First-principles data

DFT (PBE) run on Ga2AlN2Sb (P3m1) finished: ΔH_f = -0.38 eV per atom
r2SCAN meta-GGA run on GeBiSbTe4, 2D slab, +3% uniaxial strain along the shortest lattice vector finished: conduction-band effective mass = 0.15 m_0
DFT (PBE) run on hafnium monocarbide (HfC) (P63/mmc), external pressure of 10 GPa finished: mean density of states in a window of roughly ±0.2 eV centred on E_F = 0.220 states/eV per atom
PET-OMat-S (machine-learned potential) run on B3 magnesia, lattice parameters set to ZnO values finished: polycrystalline shear modulus in the Voigt-Reuss-Hill approximation = 52.93 GPa, Hill Young's modulus E_H = 136.7 GPa, elastic modulus C11 = 147.1 GPa, elastic modulus C12 = 90.62 GPa, elastic modulus C44 = 80.53 GPa, Hill-averaged Poisson ratio = 0.292; vs lab value: unstrained MgO (cubic, Fm-3m): Young's modulus = 320 GPa; unstrained MgO (periclase, Fm-3m): shear modulus = 132 GPa (298 K, polycrystalline average); unstrained MgO (rock salt, Fm-3m): Poisson's ratio = 0.18 (293 K)
revPBE run on ordered Ga0.5Al0.5Sb (P3m1) (remark: without LO-TO splitting) finished: top zone-centre optical mode = 306 cm^-1
DFT (PBE) run on β-sodium disulfide (P63/mmc), external pressure of 6 GPa (remark: without LO-TO splitting) finished: top zone-centre optical mode = 454 cm^-1; vs lab value: NaS (P63/mmc) at ambient pressure: highest zone-centre phonon = 450 cm⁻¹ (powder, Raman)
DFT (PBE) run on Cu3Au-type Pt3Zn finished: cell volume per atom = 15.2 Å^3/atom; vs lab value: volume = 14.75 Å³/atom (diffraction)
DFT (PBEsol) run on ZrMg (P4/mmm), lattice parameters set to PdMg values finished: mean density of states in a window of roughly ±0.2 eV centred on E_F = 0.570 states/eV per atom, mean magnitude of the group velocity on the Fermi surface = 4.413 10⁵ m/s, elastic modulus C11 = 245.1 GPa, elastic modulus C12 = 150.4 GPa, elastic modulus C13 = 214.9 GPa, elastic modulus C33 = 178.3 GPa